[PBEsol] PdNiSi2(001) surface (P21/m, No. 11), 5.8 Å slab: work function Φ = 4.6 eV
[PBEsol] NbIr3, (111)-oriented film, ~9 Å thick, outermost Ir replaced by Rh: work function Φ = 5.0 eV
[r²SCAN+rVV10] LiMoC2(11-20) surface (R-3m, No. 166), 9.2 Å slab: work function Φ = 4.6 eV
[PBEsol] Ge2SSe, Al_Ge (next to 2 S and 1 Se) in a sheet, Al doping level: 25% (remark: doubtful): work function Φ = 3.8 eV
[PBEsol] Ga3As2Sb (Imm2), (010) surface, 6.2 Å film: work function Φ = 4.6 eV
[PBEsol] Ta2VC3(110) surface (I4/mmm, No. 139), 4.4 Å slab: work function Φ = 3.5 eV
[PBEsol] Ru2GeSi(001) surface (P21, No. 4), 4.8 Å slab: work function Φ = 4.8 eV
[PBE] HfTiSbP(11-20) surface (P63mc, No. 186), 5.6 Å slab: work function Φ = 4.2 eV
[RPBE] cubic palladium diselenide(001) surface, 6.3 Å slab: work function Φ = 5.0 eV [expt.: PdSe2 (puckered pentagonal layered, Pbca): work function = 4.88 eV (film, 20 layers, Kelvin probe force microscopy)]
[PBE] HfNi2Si2(100) surface (I4/mmm, No. 139), 3.7 Å slab: work function Φ = 4.5 eV
[PBEsol] TiVO4(100) surface (Cmmm, No. 65), 9.7 Å slab: work function Φ = 5.9 eV
[PBEsol] marcasite iron ditelluride(010) surface (Pnnm, No. 58), 9.2 Å slab: work function Φ = 4.8 eV
[PBE] delafossite silver indium oxide(10-10) surface, 4.8 Å slab: work function Φ = 5.5 eV
[LDA] Zr2Zn(100) surface (I4/mmm, No. 139), 8.2 Å slab: work function Φ = 3.8 eV
[r2SCAN] V2MnCoSb2(11-20) surface (R3m, No. 160), 4.1 Å slab (remark: doubtful): work function Φ = 4.3 eV
[PBE] CsCl-type LiAg (Pm-3m), (110) surface, 13.4 Å film: work function Φ = 3.5 eV
[PBE] Ga3Al2As4Sb(010) surface (Imm2, No. 44), 6.2 Å slab (remark: doubtful): work function Φ = 4.8 eV
[rev-vdW-DF2] WVS4 (Pmmn, No. 59), two-dimensional (2D) nanosheet, 1-layer-thick film: work function Φ = 6.0 eV
[rVV10] rock-salt TiN (Fm-3m), (110) surface, 10.5 Å film: work function Φ = 3.5 eV [expt.: TiN (Fm-3m): work function = 3.74 eV (approximate value)]
[PBEsol] NbSiC2(11-20) surface (P3m1, No. 156), 6.4 Å slab: work function Φ = 4.1 eV
[PBE] La2CdSi(010) surface (Amm2, No. 38), 6.8 Å slab: work function Φ = 3.0 eV
[PBEsol] Ta2NbC3(100) surface (C2/m, No. 12), 20.0 Å slab: work function Φ = 3.7 eV
[WC] AuNiPdSn(11-20) surface (P3m1, No. 156), 6.0 Å slab (remark: doubtful: the cells may differ in a second way, such as a distortion that only some of them made, so their differences needn't come from the stated change): work function Φ = 4.6 eV
[PBE] CrCo, (110) film, about 9 Å thick ({100} on the underlying cubic axes), with W for the outermost Cr: work function Φ = 4.3 eV
[r²SCAN+D3(BJ)-ATM] Ca3GaAl2Sb(100) surface (Imm2, No. 44), 4.3 Å slab: work function Φ = 3.6 eV
[PBEsol] fcc titanium(110) surface, 5.7 Å slab: work function Φ = 3.4 eV [expt.: Ti (P63/mmc): work function = 4.45 eV (photoelectric)]
[PBEsol] InGaNSb (R3m), (11-20) surface, 5.8 Å film (remark: doubtful): work function Φ = 4.7 eV
[PBE+D3(BJ)] rhombohedral elemental bismuth(11-20) surface, 11.3 Å slab: work function Φ = 4.3 eV [expt.: Bi (A7, R-3m): work function = 4.28 eV (thermionic)]
[LDA] rutile vanadium(IV) oxide(001) surface, 4.1 Å slab: work function Φ = 4.9 eV [expt.: VO2 (P21/c): work function = 4.81 eV]
[LDA] Os2P2NCl (Pc), (010) surface, 11.2 Å film: work function Φ = 5.4 eV
[PBEsol] CeFeCoP2 (I-4m2), (100) surface, 3.7 Å film (remark: doubtful): work function Φ = 4.4 eV
[PBEsol] C40 vanadium disilicide(0001) surface (P6422, No. 181), 6.3 Å slab: work function Φ = 4.2 eV [expt.: VSi2 (P6222): work function = 3.2 eV (298 K)]